orthorhombic La4Au3Zn4Si3 (Amm2, No. 38) | r2SCAN | bulk modulus K 86 GPa
CaNiBN (P4/nmm) | PBE | bulk modulus K 127 GPa
hexagonal CoNiSi (P-62m, No. 189) | PBE | bulk modulus K 194 GPa
hexagonal NaGaGe (P6_3/mmc, No. 194) | r2SCAN | bulk modulus K 37 GPa
trigonal Ba3Gd2Th5As10 (P-3m1, No. 164) | r2SCAN+rVV10 | bulk modulus K 74 GPa
vacancy-ordered double perovskite rubidium hexachlorozirconate (Fm-3m, No. 225) | r2SCAN+rVV10 | bulk modulus K 18 GPa
hexagonal KBeSi (P-6m2, No. 187) | r2SCAN | bulk modulus K 36 GPa
orthorhombic PdSn4 (Ccce, No. 68) | PBE | bulk modulus K 56 GPa [experimental value: bulk modulus 89 GPa (powder)]